SnGeSiO₆ (#3) by hybrid DFT (HSE06) -> theoretical band gap 4.53 eV
trigonal Mg₃As₂, (101̄0) biaxial strain, ε = +1% by revTPSS -> volume per atom 21.5 Å3/atom; vs experiment: unstrained Mg3As2 (Pn-3m): volume 22.70 Å³/atom (diffraction)
gamma-GaSe (#160), (0001) biaxial strain, ε = +3% by PBE+D3(BJ) -> strain energy 13.47 meV atom⁻¹, average in-plane normal stress (+ tensile, − compressive) 2.909 GPa
BiSbTe₃, ultrathin sheet, in-plane εxx = εyy = -0.5% by PBEsol+D3(BJ) -> E_vac − E_CBM 4.07 eV
Ga₂Al₄PAs₅ (#156) by DFT (PBEsol) -> directionally averaged hole effective mass (harmonic mean) 0.212 m0, polycrystalline shear modulus in the Voigt-Reuss-Hill approximation 40.61 GPa, E_Hill 102.9 GPa, single-crystal elastic constant C11 133.8 GPa, single-crystal elastic constant C12 50.49 GPa
rutile WO₂ (#136), under 2.5 GPa pressure by DFT (PBEsol) -> N(E) within ~0.2 eV of EF 0.250 states/eV per atom
LiGaC (F-43m) by WC -> theoretical smallest valence-to-conduction band gap at the same k-point 1.626 eV
AuGaTe₂ (#129), (001) biaxial strain, ε = +3% by DFT (PBEsol) -> N(E) within ~0.2 eV of EF 0.467 states/eV per atom
BaCaZr₂O₆ (#121) by DFT (PBE) -> directionally averaged hole effective mass (harmonic mean) 1.329 m0
Ga₂TeSe, ultrathin sheet by DFT (LDA) (remark: doubtful) -> ionization energy 5.52 eV
Pb₂ZrRuO₆ (#160), under 8 GPa pressure by DFT (PBEsol) -> N(E) within ~0.2 eV of EF 0.309 states/eV per atom, degree of spin polarisation around EF -65.90 %, max. atomic spin moment ms 1.003 Bohr magnetons, enthalpy with the Fm3̄m phase taken as zero -0.08 meV atom⁻¹
Rb₂Ni₃S₄ (#69), -1.5% [010] uniaxial strain by DFT (PBEsol) -> cell parameter a 5.843 Å, b 9.710 Å, lattice parameter c 13.64 Å, crystal density 4.079 g/cc, mean nearest-neighbour distance 2.427 Å, shortest S–neighbor distance in the first coordination shell 2.174 Å; vs experiment: Rb2Ni3S4 (Fmmm): a = 5.862, b = 9.937, c = 13.758 Å (on the paper's own axes)
Hf₃CN₂ (#10), (100) biaxial strain, ε = +1% by DFT (r2SCAN) -> N(E) within ~0.4 eV of EF 0.246 states/eV per atom, strain energy 4.180 meV atom⁻¹, average in-plane normal stress (+ tensile, − compressive) 5.777 GPa
B2 NiTi by RPBE -> ΔEf -0.34 eV/atom; vs experiment: formation enthalpy -67.7 kJ/mol (B2, 298.15 K, calorimetry)
Ca5OSe4 (I4/mmm) by SevenNet-l3i5 (machine-learned potential) -> polycrystalline shear modulus in the Voigt-Reuss-Hill approximation 28.91 GPa, E_Hill 72.33 GPa, single-crystal elastic constant C11 85.58 GPa, single-crystal elastic constant C12 36.39 GPa, single-crystal elastic constant C13 23.74 GPa, single-crystal elastic constant C33 97.07 GPa
Heusler Co2FeGe (Fm-3m) by DFT (PBEsol) (remark: doubtful) -> N(E) within ~0.2 eV of EF 0.826 states/eV per atom, degree of spin polarisation around EF -53.55 %
Nb₂O₅ (#11), +2.4% [100] uniaxial strain by PBE+D3(BJ) -> strain energy 3.163 meV atom⁻¹, uniaxial stress (tension positive) 3.394 GPa
Li₂FeP₂Te₆ (#149) by PET-OMat-S (machine-learned potential) -> volume per atom 26.7 Å3/atom
BiSb (R3m), +1.5% uniaxial strain along [0001] by DFT (LDA) -> cell parameter a 4.379 Å, lattice parameter c 11.40 Å, crystal density 8.701 g/cc, mean nearest-neighbour distance 2.974 Å, shortest Bi–neighbor distance in the first coordination shell 2.974 Å, maximum first-shell bond length around bismuth 3.374 Å; vs experiment: unstrained BiSb (R-3m): density 8.392 g/cm³ (284.15 K, specific gravity of Bi-Sb alloy)
ZrTiO4 (I-4m2) by PW91 -> theoretical smallest valence-to-conduction band gap at the same k-point 2.622 eV; vs experiment: ZrTiO4 (alloy, Pbcn): band gap 3.65 eV (diffuse reflectance at room temperature)
TaPbSe₂ (#187) by DFT (PBE) -> cell parameter a 3.481 Å, lattice parameter c 9.507 Å, crystal density 9.089 g/cc, mean nearest-neighbour distance 2.729 Å; vs experiment: a = 3.447, c = 9.353 Å (295 K, powder X-ray diffraction)
TaVSe₅ (#107) by TPSS -> N(E) within ~0.2 eV of EF 0.514 states/eV per atom, degree of spin polarisation around EF 46.21 %, max. atomic spin moment ms 1.054 Bohr magnetons
HfZrNb₂N₄ (#10), (001) biaxial strain, ε = +0.8% by DFT (PBEsol) -> volume per atom 11.1 Å3/atom
SnSi₃Ge₄ (#38), (001) biaxial strain, ε = +2.4% by TASK -> theoretical band gap 0.58 eV